{"formula": "SnSi3", "sg": "Pmmn", "case": "-1.5% equibiaxial strain in (010)", "xc": "HSE", "calculated energy band gap [eV]": 0.68}
{"formula": "cubic perovskite FeBaO3", "case": "(111)-plane biaxial strain: +2.4%, cell clamped out of plane", "xc": "r²SCAN", "calculated energy band gap [eV]": 0.00}
{"formula": "SnCu2Y", "sg": "Fm-3m", "xc": "vdW-DF2", "calculated energy band gap [eV]": 0.00}
{"formula": "CuNa2SiS2Se2", "sg": "Fmm2", "xc": "rSCAN", "calculated energy band gap [eV]": 0.00}
{"formula": "La3As2O", "sg": "Immm", "xc": "HSE", "calculated energy band gap [eV]": 0.00}
{"formula": "La4Lu", "sg": "R-3m", "case": "at 2 GPa", "xc": "HISS", "calculated energy band gap [eV]": 0.00}
{"formula": "K2BrCl", "sg": "P-6m2", "xc": "DFT-LDA", "calculated energy band gap [eV]": 4.12}
{"formula": "InTl2KBr4", "sg": "P2/m", "case": "-0.8% equibiaxial strain in (100)", "xc": "r²SCAN+rVV10+SOC", "calculated energy band gap [eV]": 1.86}
{"formula": "PtSr3O4", "sg": "I4/mmm", "xc": "HSE", "remark": "doubtful: two programs disagree under PBEsol", "calculated energy band gap [eV]": 3.28}
{"formula": "NiAs-type MgTe", "sg": "P63/mmc", "case": "+1.5% biaxial strain in the (0001) plane, other dimensions held", "xc": "DFT-LDA", "calculated energy band gap [eV]": 0.57, "observed": "unstrained MgTe (phase not stated): band gap = 3.5 eV (approximate)"}
{"formula": "wolframite-type GaTaO4", "sg": "P2/c", "case": "+2.4% biaxial strain in the (001) plane", "xc": "evGW@r²SCAN", "calculated energy band gap [eV]": 5.94, "observed": "unstrained GaTaO4 (P2/c): band gap = 4.61 eV (powder, diffuse reflectance)"}
{"formula": "AlCuPt2", "sg": "Cmmm", "xc": "HISS", "calculated energy band gap [eV]": 0.00}
{"formula": "AsNO", "sg": "Cc", "xc": "DSH", "calculated energy band gap [eV]": 5.74}
{"formula": "Ba3Al2MoO9", "sg": "P-3m1", "case": "at 4 GPa", "xc": "B3LYP+SOC", "calculated energy band gap [eV]": 3.46}
{"formula": "K2Fr2OBr2", "sg": "I4/mmm", "case": "constrained to the Fr2K2OI2 lattice", "xc": "r²SCAN", "calculated energy band gap [eV]": 1.39}
{"formula": "beta-Ta2H", "sg": "C222", "xc": "HSE", "calculated energy band gap [eV]": 0.00}
{"formula": "Mg2CaH6", "sg": "P4/mmm", "xc": "DFT-LDA", "calculated energy band gap [eV]": 1.93}
{"formula": "Pb5S4Se", "sg": "R3m", "case": "constrained to the Hg5S4Se lattice", "xc": "revPBE0", "calculated energy band gap [eV]": 1.22}
{"formula": "Ga3InSb4", "sg": "P3m1", "xc": "HSE", "calculated energy band gap [eV]": 0.28, "observed": "Ga0.75In0.25Sb (alloy, F-43m): band gap = 0.5 eV (polycrystal, 300 K, electrical and optical)"}
{"formula": "BaCu2SiS4", "sg": "I-42m", "xc": "HSE", "calculated energy band gap [eV]": 2.48}
{"formula": "GaAlIn4P4Sb2", "sg": "P1", "xc": "HSE", "calculated energy band gap [eV]": 0.87}
{"formula": "SrZn2O3", "sg": "Immm", "xc": "r²SCAN", "calculated energy band gap [eV]": 1.85}
{"formula": "Mg3Cd3Se2Te4", "sg": "P3m1", "xc": "DFT-LDA", "calculated energy band gap [eV]": 0.81}
{"formula": "Ti2HfN2", "sg": "Immm", "case": "under 2.5 GPa pressure", "xc": "HISS", "calculated energy band gap [eV]": 0.00}
{"formula": "AlGa7", "sg": "P-6m2", "xc": "DFT-LDA", "calculated energy band gap [eV]": 0.00}
{"formula": "Ca2SbF", "sg": "Pmmn", "xc": "GGA-PBEsol", "calculated energy band gap [eV]": 0.83}
{"formula": "Sn3Tl3Sr2BaH3", "sg": "R3", "xc": "r²SCAN", "remark": "doubtful: the gap is so narrow that the bands may be crossed or inverted", "calculated energy band gap [eV]": 0.10}
{"formula": "Sr4Cd", "sg": "Pm-3m", "xc": "HSE", "calculated energy band gap [eV]": 0.00}
{"formula": "Mn2SrBa2O8", "sg": "R-3m", "xc": "PBEsol+U", "calculated energy band gap [eV]": 1.73}
{"formula": "RhIn6", "sg": "P4/mmm", "xc": "HSE", "calculated energy band gap [eV]": 0.00}
{"formula": "MgLa2YN", "sg": "P4/mmm", "xc": "PBEsol+SOC", "calculated energy band gap [eV]": 0.00}
{"formula": "In2O3", "sg": "Pbcn", "xc": "PBE0", "calculated energy band gap [eV]": 3.20, "observed": "In2O3 (cubic bixbyite, Ia-3): band gap = 2.7 eV (single crystal, photoemission)"}